DFT results

In experiments on SiO2 (phase not stated), the electron affinity is 0.9 eV. DFT-LDA gives the (1 1 0) facet of orthorhombic tridymite (silica) (C222₁, #20) (thickness t = 4.4 Å) an electron affinity of 3.39 eV.
SCAN gives a sheet of GeTe an electron affinity of 3.49 eV.
PW91 gives the (010) surface of BaAu2PbO4 (C2/m) (7.6 Å film) an electron affinity of 4.37 eV.
BLYP gives Ga₃As₂Sb (1 0 0) (I-4m2, #119) (thickness t = 6.3 Å) an electron affinity of 4.11 eV.
Experiment gives BeO (P63mc) an electron affinity of 1.5 eV. DFT (PBEsol) gives wurtzite beryllium oxide (10-10) (thickness t = 4.7 Å) an electron affinity of 1.47 eV.
DFT (PBE) predicts that an isolated sheet of Hf₂ZrSeS₅ has an electron affinity of 5.32 eV.
DFT (PBE) gives Ga₂AlSb₃ (1 0 0) (Imm2, #44) (thickness t = 6.6 Å) an electron affinity of 4.57 eV.
DFT (PBE) gives the (11-20) surface of Al2CS (R-3m) (9.6 Å film) an electron affinity of 4.59 eV.
When CdTe (F-43m) is measured, the electron affinity is 4.28 eV. HSE06 hybrid DFT gives cadmium telluride (1 1 0) (thickness t = 4.7 Å) an electron affinity of 3.19 eV.
HSE06+D3(BJ)-ATM predicts that the (11-20) surface of In2AsSb (R3m) (11.2 Å film) has an electron affinity of 3.87 eV.
DFT (PBE) predicts that orthorhombic lanthanum indate (0 0 1) (thickness t = 5.8 Å) has an electron affinity of 2.58 eV.
HSE06 hybrid DFT predicts that NaCuCl₂ (11-20) (P3m1, #156) (thickness t = 4.1 Å) has an electron affinity of 2.06 eV.
DFT (PBE) gives ordered In₀.₅Ga₀.₅Bi (11-20) (P3m1, #156) (thickness t = 6.9 Å) an electron affinity of 3.94 eV.
HSEsol predicts that I substituting for S (next to 1 Pt and 2 Zr) in a sheet of ZrPtS2Se2 (12.5% I) (remark: doubtful) has an electron affinity of 5.18 eV.
DFT (PBE) predicts that the (10-10) surface of AlIn5N6 (P31m) (5.3 Å film) has an electron affinity of 4.70 eV.
DFT (PBE) gives MgHgSeTe (11-20) (R3m, #160) (thickness t = 8.9 Å) an electron affinity of 3.97 eV.
As measured, the (110) surface of AlSb (F-43m) has an electron affinity of 3.65 eV (single crystal, (110) face, photoelectric threshold minus gap). r2SCAN meta-GGA gives aluminum antimonide (1 1 0) (thickness t = 10.9 Å) an electron affinity of 4.36 eV.
DFT (PBEsol) predicts that In₂GaP₂As (1 0 0) (Imm2, #44) (thickness t = 8.2 Å) has an electron affinity of 3.99 eV.
r²SCAN+D3(BJ) predicts that Na₂Li₂TeSe (11-20) (R3m, #160) (thickness t = 4.7 Å) has an electron affinity of 1.66 eV.
DFT (PBE) predicts that zinc-blende Si₀.₅Ge₀.₅ (1 1 0) (3.9 Å slab, dangling bonds saturated with H) has an electron affinity of 2.79 eV.
As measured, NaI (Fm-3m) has an electron affinity of 1.5 eV. TPSS predicts that the (001) surface of NaI (Fm-3m) (12.8 Å film) has an electron affinity of 1.95 eV.
Experiment gives CuSbS2 (Pnma) an electron affinity of 3.43 eV (XPS). DFT (PBE) predicts that chalcostibite copper antimony disulfide (0 1 0) (Pnma, #62) (thickness t = 9.6 Å) has an electron affinity of 4.31 eV.
DFT (PBEsol) gives the (110) surface of rock-salt CsF (Fm-3m) (8.5 Å film) an electron affinity of 0.76 eV.
In the lab, Al2O3 (phase not stated) shows an electron affinity of 1.35 eV. r2SCAN meta-GGA gives alumina (11-20) (R3m, #160) (thickness t = 7.5 Å) an electron affinity of 2.98 eV.